Compound & Symmetry & Case & Theory & Remark & Result & measured \\
\hline
CuC₅N₃H₄S & P2₁ & +0.5% (001) biaxial strain & PBE+D3(BJ) & - & lattice constant a 3.755 Å; lattice constant b 10.61 Å; lattice constant c 8.124 Å; density 2.095 g/cm³; mean distance to the nearest neighbour 1.235 Å; shortest distance from Cu to its first shell of neighbours 1.886 Å & - \\
TiSiO4 & Cmmm & - & r2SCAN meta-GGA & - & lowest optical phonon at the zone centre (negative if imaginary) 120.5 cm⁻¹ & - \\
Zn₄Cd₃MgO₈ & P3m1 & - & revPBE+D3(BJ) & - & mean electron effective mass 0.13 m_e & - \\
Mn₃S₂Se & I4̄m2 & FM ordering & GGA-PBEsol & - & net magnetic moment 2.37 μB/atom & - \\
Ge₃Si₃N₈ & Pm & under biaxial strain of -3% in the (001) plane, other dimensions fixed & GGA-PBEsol & - & energy relative to the unstrained cell 32.32 meV/atom; mean in-plane stress, positive in tension -15.60 GPa & - \\
PbCdSe₂ & P4̄m2 & - & GGA-PBE & - & volume 34.9 Å³/atom & - \\
ReK₂Cl₃Br₃ & R3m & - & r2SCAN meta-GGA & - & hole mass (harmonic mean over directions) 2.006 m_e; largest spin moment on one atom 2.513 μB & - \\
Pt₂CoSi₆ & Immm & - & MACE-MPA-0 (machine-learned potential) & without LO-TO splitting & highest zone-center phonon frequency 343 cm-1 & - \\
TlAlPt₄P₃I₃ & P3m1 & uniaxial strain ε = -3% along [0001] & GGA-PBE & doubtful: it relaxed to a cell whose proportions differ from the given one's by over 8% & volume 23.5 Å³/atom & - \\
KLiSnN2 & P-4m2 & +1% biaxial strain in the (100) plane, other dimensions held & GW (G0W0 from PBEsol) & - & calculated smallest direct gap 1.311 eV & - \\
tetraphosphorus pentasulfide & P2₁/m & - & r²SCAN+D3(BJ) & doubtful & mean electron effective mass 0.88 m_e & - \\
In₃P₂As & Imm2 & - & MACE-MPA-0 (machine-learned potential) & - & bulk modulus 64 GPa & - \\
InPb₂PO₆ & P4/mmm & - & MACE-MPA-0 (machine-learned potential) & - & volume 13.0 Å³/atom & - \\
TaTiSi₂ & R3̄m & - & GGA-PBEsol & - & volume 16.3 Å³/atom & - \\
SnSi6C7 & R3m & - & GGA-PBE & - & lattice constant a 3.165 Å; lattice constant c 54.62 Å; density 3.902 g/cm³; mean distance to the nearest neighbour 1.905 Å; shortest distance from Si to its first shell of neighbours 1.849 Å; longest distance from Si to its first shell of neighbours 1.932 Å & - \\
ZrSSe & - & isolated sheet & HSE03 & - & ionization energy 6.20 eV & - \\
AlGa₅P₆ & P3m1 & - & GGA-PBEsol & - & hole mass (harmonic mean over directions) 0.229 m_e & - \\
MgSrSe₂ & R3̄m & under biaxial strain of +1.5% in the (0001) plane, other dimensions fixed & GGA-PBE & - & energy relative to the unstrained cell 4.018 meV/atom; mean in-plane stress, positive in tension 1.626 GPa & - \\
Nb₃ZrC₂N₂ & P3m1 & - & GGA-PBEsol & - & volume 11.0 Å³/atom & - \\
thallium arsenic selenide & R3m & - & GGA-PBE & - & volume 31.8 Å³/atom & volume 28.50 Å³/atom (diffraction) \\
21R-silicon carbide & - & - & GGA-PBE & - & energy relative to the P63mc (form 1) structure 0.00 meV/atom & - \\
Ga₂MgP₂ & R3̄m & - & GGA-PBE & - & density of states within about 0.2 eV of the Fermi level 0.077 states/eV per atom; shear modulus (Hill average) 41.09 GPa; Young's modulus (Hill average) 102.5 GPa; elastic constant C11 132.6 GPa; elastic constant C12 38.13 GPa; elastic constant C13 33.53 GPa & - \\
copper pyroarsenate & C2 & -1% (100) biaxial strain & GGA-PBE & not the ground state & lattice constant a 7.572 Å; lattice constant b 8.265 Å; lattice constant c 4.974 Å; density 4.486 g/cm³; mean distance to the nearest neighbour 1.743 Å; shortest distance from As to its first shell of neighbours 1.681 Å & unstrained Cu2As2O7 (monoclinic): density 4.67 g/cm³ \\
TiZrSr₂O₆ & I4/m & +1.5% (110) biaxial strain & GGA-PBE & doubtful & mean electron effective mass 0.83 m_e & - \\